Simulation summary

* ordered Mg$_{0.5}$Cd$_{0.5}$CN$_2$ (R-3m), constrained to the MgZnC$_2$N$_4$ lattice: DD-r2SCANH theoretical E$_{gap}$ 5.32 eV
* SnNiRe (P-43m), 20 GPa: LDA (VWN) theoretical E$_{gap}$ 0.00 eV
* Al$_6$CuPt (P4/mmm): r2SCAN meta-GGA theoretical E$_{gap}$ 0.00 eV
* MgPbSe$_2$ (Pmmn), +4.5% shear, axes [010] and [100]: r2SCAN+rVV10 theoretical E$_{gap}$ 1.17 eV
* C8H6O2 (P21/c): DD-r2SCANH theoretical E$_{gap}$ 5.26 eV
* tetragonal Mo2B (I4/mcm), -0.5% biaxial strain in the (001) plane: DFT-LDA theoretical E$_{gap}$ 0.00 eV [measured: unstrained Mo2B (I4/mcm): band gap = 0 eV (a metal, no gap)]
* TlLa$_5$Se$_4$ (I4/m): SG4 theoretical E$_{gap}$ 0.00 eV
* ordered CuGa$_{0.5}$Al$_{0.5}$Se$_2$ (Fmm2): HSE06 hybrid DFT theoretical E$_{gap}$ 1.40 eV [measured: CuGa0.5Al0.5Se2 (alloy): band gap = 2.21 eV (single crystal, 10 K, from A exciton series, wavelength-modulated reflectivity)]